- CoNi3V8 [Pm-3m]: SevenNet-l3i5 (machine-learned potential) (remark: without LO-TO splitting) ω_max(Γ) 321 cm-1
- TiMoN2 [P-6m2]: PET-OMat-S (machine-learned potential) elastic constant C44 143.7 GPa, VRH Poisson's ratio 0.269, polycrystalline P-wave velocity 8.316 km s⁻¹, vt (polycrystal) 4.673 km s⁻¹, θD^el 723.8 K
- SnO, sheet: HSE06@PBE theoretical Eg^dir 3.557 eV
- beta-copper gallium oxide: PET-OMat-S (machine-learned potential) mean atomic volume 12 Å3/atom [measured: volume 11.90 Å³/atom (293 K, diffraction)]
- PbSnCl4 [R-3m]: DFT (PBEsol) theoretical Eg^dir 3.042 eV
- wurtzite AlN [P63mc], at 6 GPa: DFT (PBE) cell length a 3.103 Å, cell parameter along the c axis 4.969 Å, theoretical density 3.284 g/cm³, average distance from each atom to its closest neighbor 1.886 Å, min. Al–1NN distance 1.886 Å, maximum distance from Al to its first-shell neighbors 1.898 Å [measured: AlN (hP4, P63mc) at ambient pressure: a = 3.11 Å; AlN (hexagonal, P63mc) at ambient pressure: density 3.28 g/cm³]
- BiFeO3 [R3c], +1% biaxial strain in the (0001) plane: DFT (PBEsol) (remark: not the ground state) cell length a 5.514 Å, cell parameter along the c axis 13.25 Å, theoretical density 8.934 g/cm³, average distance from each atom to its closest neighbor 2.039 Å, min. Bi–1NN distance 2.374 Å, maximum distance from Bi to its first-shell neighbors 2.443 Å [measured: unstrained BiFeO3 (R3c): density 8.38 g/cm³ (bulk); unstrained BiFeO3 (rhombohedrally distorted perovskite R3c): a = 5.58, c = 13.9 Å]
- PtCoOSe [R3m], biaxial ε∥ = +1.6%, (0001) plane: DFT (PBEsol) cell length a 3.116 Å, cell parameter along the c axis 19.67 Å, theoretical density 10.51 g/cm³, average distance from each atom to its closest neighbor 2.051 Å, min. Pt–1NN distance 1.975 Å, maximum distance from Pt to its first-shell neighbors 1.975 Å
- MnZn3 [P4/mmm]: revPBE D(E) averaged from about 0.4 eV below to about 0.4 eV above EF 0.423 states/eV per atom, largest on-site spin moment 3.094 μB [measured: MnZn3 (α): ordered moment 2.5 μB (for Mn, neutron diffraction)]
- ZrSiO4 [P-4m2], at 5 GPa: RPBE mean atomic volume 10 Å3/atom [measured: ZrSiO4 (I41/amd) at ambient pressure: volume 10.88 Å³/atom (diffraction)]
- Zr4CN2 [I4/mmm]: SevenNet-0 (machine-learned potential) formation energy from the elements -1.3 eV/atom
- ZrTiN2 [P4/mmm]: DFT-LDA D(E) averaged from about 0.2 eV below to about 0.2 eV above EF 0.427 states/eV per atom, ⟨vF⟩ 7.105 10⁵ m/s